Computed values

Q: What does r2SCAN give for magnesium diffusing interstitially in ZnO (zinc oxide) (doubly positive)?
A: The energy barrier for migration within the (0 0 1) plane is 0.90 eV and the upper limit of the migration energy for three-dimensional diffusion is 1.00 eV.

Task: estimate the r2SCAN with HSE06 band edges result for the hydrogen interstitial (H_i) in orthorhombic lanthanum scandate (space group #62) (in the growth that favours it most).
Answer: formation energy for EF in the middle of the band gap 1.35 eV

Task: estimate the r2SCAN result for the (001) face of BeCdSn2P4 (space group #82) (top layer a half layer of P, then CdSn and, on the other side, top layer a half layer of P, then BeSn).
Answer: average surface energy of the two slab faces 0.83 J/m², offset of occupied surface levels above the VB edge 0.14 eV, depth of empty surface states below the conduction band minimum 0.47 eV and isotropic part of the mean tensile surface stress 1.0 N/m

Task: estimate the r2SCAN result for the (120) face of wurtz-stannite Ag2CdSiS4 (top layer Ag, then S, Cd (out of CdS), S (out of CdS) and S).
Answer: specific surface energy 0.26 J/m²

Task: estimate the r2SCAN result for a random alloy of SrON (space group I4/mmm).
Answer: heat of mixing 129.3 meV per atom, ΔH_mix/[x(1 − x)] 0.776 eV per shared site, calculated density 4.33 g/cm3 and volume expansion relative to Vegard's rule 2.5 %

Q: What does r2SCAN+rVV10 give for a self-trapped hole (STH) in Ag2CdSiTeSe3 (space group #8) (remark: no self-trapped carrier was found)?
A: The trapping energy E_trap is 0.00 eV.

Q: What does r2SCAN+rVV10 with HSE06 band edges give for N vacancy in C4H6AgN3 (space group I-42d) (site 8d at 0.02 0.25 0.12)?
A: The (0/1+) defect level above the top of the valence band is 1.06 eV, the (0/1+) defect level below the bottom of the conduction band is 3.21 eV, the (1−/0) defect level above the top of the valence band is 2.82 eV and the (1−/0) defect level below the bottom of the conduction band is 1.45 eV.

Q: What does r2SCAN give for the (100) surface of TiV2C (space group Cmcm) (ending in TiV2C over TiV2C)?
A: The specific surface energy is 2.88 J/m².

Q: What does r2SCAN give for the (001) surface of Ba3Er2O5Cl2 (space group I4/mmm) (ending in Cl over Ba)?
A: The specific surface energy is 0.17 J/m².

Q: What does r2SCAN with HSE06 band edges give for Mg on Sc's site in Sc2Se3 (space group Fddd) (site 16g at 0.12 0.12 0.38)?
A: The (1−/0) defect level above the top of the valence band is 0.01 eV and the (1−/0) defect level below the bottom of the conduction band is 1.44 eV.

Task: estimate the HSE06 result for the (311) face of R-niobium(V) oxide (top layer a half layer of O, then a half layer of Nb, a half layer of O and O, from the bulk band edges).
Answer: ionization energy 9.53 eV
As measured, Nb2O5 (phase not stated) has an ionisation energy of 7.79 eV.

Task: estimate the r2SCAN+rVV10 with HSE06 band edges result for a gallium-on-silver antisite defect (Ga_Ag) in chalcopyrite AGSe (space group #122) (in the growth that favours it most) (remark: further charges may be stable).
Answer: formation energy for EF in the middle of the band gap 1.07 eV

Q: What does r2SCAN with HSE06 band edges give for N on W's site in YWN3 (space group C2/c)?
A: The zero-phonon line for electron capture in charge state 0 is 2.15 eV, the relaxation energy E_rel (electron capture, initial charge 0) is 0.62 eV, the mean phonon energy ħω for electron capture at q = 0 is 70 meV, the Huang–Rhys factor S (lower bound, electron capture, q = 0) is 8.8, the classical electron capture barrier for charge state 0 is 0.95 eV and the luminescence band maximum for radiative capture of an electron by the defect with charge 0 is 1.53 eV.

Q: What does r2SCAN give for the (010) surface of ε1-Cu3Ge (space group Pmmn) (ending in half a plane of Cu over CuGe)?
A: The direction-averaged surface stress (tensile positive) is 1.1 N/m.

Task: estimate the r2SCAN+rVV10 with HSE06 band edges result for a sulfur dopant on a phosphorus site (S_P) in B1 lanthanum phosphide (remark: Its formation energy is below zero at every Fermi level, so either the crystal takes up this defect in bulk, or a competing phase that would limit it isn't listed).
Answer: (0/1+) defect level above the top of the valence band 0.12 eV and (0/1+) defect level below the bottom of the conduction band 0.00 eV

Task: estimate the r2SCAN result for orthorhombic tantalum(V) nitride.
Answer: ΔEf -1.27 eV per atom
In experiments on it, the formation enthalpy is -849.8 kJ/mol (powder, high-temperature oxide melt drop solution calorimetry).

Task: estimate the r2SCAN result for the (001) surface of ErTiGe (space group P4/nmm) (ending in Er over Ge).
Answer: direction-averaged surface stress (tensile positive) 1.3 N/m

Task: estimate the HSE06 result for Br migration by the interstitial mechanism in In2O3 (space group Ia-3) (bixbyite, charge -1) (remark: In r2SCAN a form with the displaced host atom further from the guest, or the host further rearranged, lies up to 0.3 eV below the lowest compact form).
Answer: migration energy (Em) for three-dimensional transport 1.89 eV

Task: estimate the r2SCAN with HSE06 band edges result for a boron-site vacancy (V_B) in Sr6YAl(BO3)6 (space group #148) (in the growth that favours it most).
Answer: formation energy at the VBM for charge state +2 0.48 eV, formation energy at the VBM for charge state +1 1.43 eV, formation energy at the VBM for charge state 0 3.51 eV, formation energy at the VBM for charge state -1 5.91 eV, formation energy at the VBM for charge state -2 8.98 eV and formation energy at the VBM for charge state -3 12.24 eV

Q: What does r2SCAN give for the (0001) face of LaZn5 (space group #191) (top layer LaZn2, then 3 Zn)?
A: The vacuum work function is 3.71 eV.

Q: What does HSE06 give for a scandium interstitial (Sc_i) in LiScO2 (lithium scandate) (space group #141)?
A: The (2+/3+) defect level above the top of the valence band is 4.82 eV, the (2+/3+) defect level below the bottom of the conduction band is 0.94 eV, the (1+/2+) defect level above the top of the valence band is 5.30 eV and the (1+/2+) defect level below the bottom of the conduction band is 0.46 eV.

Task: estimate the r2SCAN result for the (001) face of SrZr(PO4)2 (space group #2) (top layer 2 O, then P).
Answer: offset of occupied surface levels above the VB edge 0.42 eV and direction-averaged surface stress (tensile positive) 0.9 N/m

Q: What does HSE06 give for a lanthanum dopant on a hafnium site (La_Hf) in ferroelectric orthorhombic hafnia?
A: The total magnetization for charge state q = 0 is 1 μ_B and the total magnetization for charge state q = -1 is 0 μ_B.

Q: What does r2SCAN+rVV10 with HSE06 band edges give for a selenium interstitial (Se_i) in NaSmSe2 (space group #166) (remark: further charges may be stable)?
A: The spectral width of the emission at T = 300 K (e⁻ capture, initial q = +2) is 0.58 eV.